{"formula": "La₂PtAg₃", "sg": "Pmm2", "xc": "PET-OMat-S (machine-learned potential)", "volume [Å³/atom]": 24.7}
{"formula": "Cu₂HgGeS₂Te₂", "sg": "C2", "xc": "HSE06 hybrid DFT", "volume [Å³/atom]": 24.2}
{"formula": "Rb₂KAu₃Sb₂", "sg": "R3̄m", "case": "under an applied pressure of 2 GPa", "xc": "CHGNet 0.3.0 (machine-learned potential)", "volume [Å³/atom]": 30.3}
{"formula": "WMoRuNi", "sg": "Pmm2", "xc": "r2SCAN meta-GGA", "volume [Å³/atom]": 13.9}
{"formula": "CaAgZn₂", "sg": "R3m", "xc": "HSE06 hybrid DFT", "volume [Å³/atom]": 22.3}
{"formula": "Hf₂AlC", "sg": "R3m", "xc": "SevenNet-0 (machine-learned potential)", "volume [Å³/atom]": 16.8}
{"formula": "Hf10ZnCd", "sg": "I4/mmm", "xc": "PET-OMat-S (machine-learned potential)", "volume [Å³/atom]": 21.7}
{"formula": "Si₇C", "sg": "P4̄m2", "xc": "mBEEF", "volume [Å³/atom]": 17.2}
{"formula": "NaInSe₂", "sg": "P6̄m2", "xc": "WC", "volume [Å³/atom]": 26.2, "experiment": "NaInSe2 (R-3m): volume 23.79 Å³/atom (diffraction)"}
{"formula": "In₃GaSe₃S", "sg": "R3m", "case": "under an applied pressure of 2 GPa", "xc": "rVV10", "volume [Å³/atom]": 27.0}
{"formula": "Pd₃Al", "sg": "P6₃/mmc", "xc": "MS0", "volume [Å³/atom]": 14.2}
{"formula": "Zr₈Sn₃Ge", "sg": "P422", "xc": "GGA-PBEsol", "volume [Å³/atom]": 21.5}